First-principles data

formula & symmetry & system & theory & remark & result & measured \\
\hline
Ti3HfO8 & No. 8 & - & SCAN & - & calculated smallest direct gap 3.462 eV & - \\
HfSnS2Se2 & - & sheet, +2% uniaxial strain in its plane, at right angles to a shortest lattice vector & PBEsol & doubtful & work function 5.9 eV & - \\
cadmium silicon phosphide (CdSiP2) & No. 160 & - & AM05 & doubtful: it includes the strain energy of another functional's geometry & formation energy 0.0 eV/atom & CdSiP2 (I-42d): formation enthalpy -108.8 kJ/mol \\
VTiHf2O8 & No. 12 & -2.4% biaxial strain in the (001) plane & PBEsol & - & largest spin moment on one atom 0.937 μB; mean in-plane stress, positive in tension -6.831 GPa & - \\
WTiSi4 & No. 38 & - & PET-OMat-S (machine-learned potential) & without LO-TO splitting & highest zone-center phonon 411 cm-1 & - \\
ScI3O9 & No. 173 & - & PBEsol & - & bulk modulus 31 GPa & - \\
InScYN3 & No. 156 & - & PBE & - & lattice constant a 3.356 Å; lattice constant c 8.042 Å; density 6.156 g/cm³; mean distance to the nearest neighbour 2.330 Å & - \\
Ga2BiCl & P-6m2 & - & MACE-MPA-0 (machine-learned potential) & doubtful: it includes the strain energy of another functional's geometry & formation energy -0.3 eV/atom & - \\
GaAlPAs & No. 8 & - & PBEsol & - & volume 22 Å³/atom & - \\
TiSnSrBaO6 & No. 47 & - & SevenNet-0 (machine-learned potential) & - & formation energy -2.7 eV/atom & - \\
niobium phosphide (NbP) & No. 109 & -4.5% biaxial strain in the (100) plane & B3LYP & - & calculated band gap 0.0 eV & unstrained NbP (non-centrosymmetric tetragonal, I41md): band gap 0 eV (metallic, no gap) \\
GeSb2S4 & No. 119 & - & LDA & doubtful: it includes the strain energy of another functional's geometry & formation energy -0.3 eV/atom & - \\
cristobalite-type germania & No. 92 & - & PBEsol & - & volume 15 Å³/atom & GeO2 (P42/mnm): volume 9.23 Å³/atom (diffraction) \\
Mo2S3Se & No. 11 & +1.5% uniaxial strain along [010] & GFN1-xTB (tight binding) & doubtful: it relaxed to a cell whose proportions differ from the given one's by over 8% & volume 19 Å³/atom & - \\
ZnCaSeTe & No. 156 & - & PBEsol & - & static dielectric constant 9 & - \\
Si2GeO6 & No. 21 & -1.6% biaxial strain in the (001) plane & HSE06@PBE & - & calculated smallest direct gap 6.590 eV & - \\